Calculated properties

1. cubic MgTiIrIn (space group F-43m): DFT (PBEsol) (remark: doubtful) ε∞ (isotropic average) 22.57, direction-averaged n(0) 4.750
2. wurtzite gallium monophosphide (space group P6₃mc), (11-20) in-plane biaxial strain of +1.5%: DFT (PBEsol) (remark: doubtful) ε∞ (isotropic average) 10.57, direction-averaged n(0) 3.251 [experiment: unstrained GaP (F-43m): electronic permittivity = 9.11; unstrained GaP (zincblende, F-43m): refractive index = 3.452 (300 K)]
3. CaSnN2 (space group P4/nmm): DFT-LDA (remark: doubtful) ε∞ (isotropic average) 6.958, direction-averaged n(0) 2.638
4. SrAl2O4 (space group C2): r2SCAN+D4 ε∞ (isotropic average) 2.752, direction-averaged n(0) 1.659 [experiment: SrAl2O4 (P21): refractive index = 1.663 (at 589 nm, greatest principal value)]
5. orthorhombic Al₃PAsSb (space group C222₁): DFT (PBEsol) (remark: doubtful) ε∞ (isotropic average) 10.27, average lattice thermal conductivity at 300 K 24.77 W m-1 K-1, isotopically pure lattice thermal conductivity κ_pure at 300 K, averaged over x, y and z 25.07 W m-1 K-1, direction-averaged n(0) 3.205
6. SrBrI (space group P4/nmm): DFT (PBEsol) ε∞ (isotropic average) 4.271, direction-averaged n(0) 2.067, Δn (ne − no) 0.009
7. LaSO3Cl (space group P21/m): r2SCAN+D3(BJ)-ATM ε∞ (isotropic average) 2.789, direction-averaged n(0) 1.670
8. monoclinic ordered ZnSiP₁.₅Sb₀.₅ (space group C2): DFT (PBEsol) (remark: doubtful) ε∞ (isotropic average) 12.65, direction-averaged n(0) 3.557
9. BeHgZn2Te4 (space group P-4m2): DFT (PBEsol) (remark: doubtful) ε∞ (isotropic average) 10.05, direction-averaged n(0) 3.170
10. monoclinic CsRb₂TlCl₄ (space group P2/m): AK13 ε∞ (isotropic average) 2.296, direction-averaged n(0) 1.515
11. monoclinic ordered Al₀.₇₅Ga₀.₂₅P₀.₅Sb₀.₅ (space group Pm): DFT (PBEsol) (remark: doubtful) ε∞ (isotropic average) 11.20, direction-averaged n(0) 3.347
12. SnSi5C6 (space group Pmm2): DFT (PBEsol) (remark: doubtful) ε∞ (isotropic average) 7.623, average lattice thermal conductivity at 300 K 134.2 W m-1 K-1, isotopically pure lattice thermal conductivity κ_pure at 300 K, averaged over x, y and z 157.6 W m-1 K-1, direction-averaged n(0) 2.761
13. BeAg2GeS4 (space group I-4), +1.12% shear strain between [110] and [001]: r2SCAN+D3(BJ)-ATM ε∞ (isotropic average) 6.452, direction-averaged n(0) 2.540
14. triclinic Sc₂BiSb₅S₁₂ (space group P1): DFT (PBEsol) ε∞ (isotropic average) 11.23, direction-averaged n(0) 3.351
15. rhombohedral lanthanum aluminium oxide (space group R-3c): r2SCAN meta-GGA ε∞ (isotropic average) 4.399, direction-averaged n(0) 2.097, Δn (ne − no) -0.012 [experiment: electronic permittivity = 4.51 (perovskite, single crystal, FTIR reflectivity with factorized TO-LO fit), refractive index = 2 (at 1240 nm, spectroscopic ellipsometry)]
16. monoclinic ordered Cs₁.₅Rb₀.₅TlInTe₂ (space group Pm): r2SCAN meta-GGA ε∞ (isotropic average) 6.294, direction-averaged n(0) 2.509
17. orthorhombic Na₂AgCl₃ (space group Immm): DFT-LDA ε∞ (isotropic average) 3.340, direction-averaged n(0) 1.827
18. K2Au2Se3S (space group Amm2): DFT (PBEsol) ε∞ (isotropic average) 7.829, direction-averaged n(0) 2.798
19. tetragonal La₅LiS₈ (space group I-4): DFT (PBEsol) ε∞ (isotropic average) 8.195, direction-averaged n(0) 2.863, Δn (ne − no) 0.017
20. monoclinic K₂HfCl₂I₄ (space group C2/m), uniaxially strained by -2.4% along [001]: DFT (PBEsol) ε∞ (isotropic average) 4.048, direction-averaged n(0) 2.012
21. orthorhombic SnZn₄Se₅ (space group Imm2), (001) in-plane biaxial strain of +1%: DFT (PBEsol) (remark: doubtful) ε∞ (isotropic average) 8.706, direction-averaged n(0) 2.951
22. monoclinic BeZn₂STeSe (space group C2): r2SCAN meta-GGA ε∞ (isotropic average) 6.413, direction-averaged n(0) 2.532
23. monoclinic Cs₂KTlF₄ (space group Cm): r2SCAN+D3(BJ)-ATM ε∞ (isotropic average) 2.512, direction-averaged n(0) 1.585
24. monoclinic ordered AlSiAs₀.₇₅P₀.₂₅ (space group Cm): r2SCAN meta-GGA ε∞ (isotropic average) 9.452, direction-averaged n(0) 3.075
25. BaInAlTe4 (space group P4/nbm): r2SCAN+D4 ε∞ (isotropic average) 6.760, direction-averaged n(0) 2.600
26. FrRb2Ag3As2 (space group R-3m): DFT (PBEsol) (remark: doubtful) ε∞ (isotropic average) 8.047, direction-averaged n(0) 2.837
27. rhombohedral NaLuSb₂O₆ (space group R3): GAM ε∞ (isotropic average) 4.296, direction-averaged n(0) 2.073, Δn (ne − no) 0.002
28. CaBiS2Cl (space group C2/m): r2SCAN+D4 ε∞ (isotropic average) 5.314, direction-averaged n(0) 2.305
29. rhombohedral cesium strontium trifluoride (CsSrF₃) (space group R-3c): r2SCAN meta-GGA ε∞ (isotropic average) 2.174, direction-averaged n(0) 1.474, Δn (ne − no) -0.004
30. monoclinic ordered Mg₀.₄Zn₀.₄Cd₀.₂S₀.₄Te₀.₆ (space group Cm): DFT (PBEsol) (remark: doubtful) ε∞ (isotropic average) 6.804, direction-averaged n(0) 2.608
31. monoclinic InMoO₄F (space group C2/m), at 6 gigapascals: r2SCAN+D3(BJ) ε∞ (isotropic average) 3.370, direction-averaged n(0) 1.836
32. tetragonal ordered Mg₀.₅Zn₀.₂₅Cd₀.₂₅O (space group I-4): DFT (PBEsol) ε∞ (isotropic average) 4.156, direction-averaged n(0) 2.039